[optB86b-vdW] Al7Ge13Si4Te8 in P3m1: V/N = 27 Å³ per atom
[r²SCAN+rVV10] GeSi4H2Br in C2/m: V/N = 21 Å³ per atom
[r²SCAN+rVV10] LiB38N38 in #147: V/N = 9 Å³ per atom
[DFT-r2SCAN] Y4InN3 in #194: V/N = 18 Å³ per atom
[HSEsol] InGa2N3 in #36: V/N = 12 Å³ per atom
[DFT-r2SCAN] Sc3Au3Sb4 in #220: V/N = 22 Å³ per atom
[DFT-HSE06] Ba2WO5 in Pnma: V/N = 15 Å³ per atom
[DFT-r2SCAN] Hf4ZnC2Bi2 in R3m: V/N = 20 Å³ per atom
[DFT-r2SCAN] Ag2BiNbO6 in #146: V/N = 14 Å³ per atom
[HSE06+D3] AsP3S6 in #11: V/N = 22 Å³ per atom
[DFT-HSE06] Ca7La16BeSn8O48 in #1: V/N = 14 Å³ per atom
[r²SCAN+rVV10] Na3SiTe3 in P21/c: V/N = 30 Å³ per atom; vs experiment: volume 30.87 Å³/atom (diffraction)
[DFT-r2SCAN] KLiCuTaS4 in #40: V/N = 25 Å³ per atom
[DFT-r2SCAN] KAs3O6 in #205, spin-paired calculation: V/N = 13 Å³ per atom
[DFT-r2SCAN] Fe2SiB2 in #127: V/N = 8 Å³ per atom
[DFT-r2SCAN] Ti2Mn2Pd3Bi in P4/nmm: V/N = 19 Å³ per atom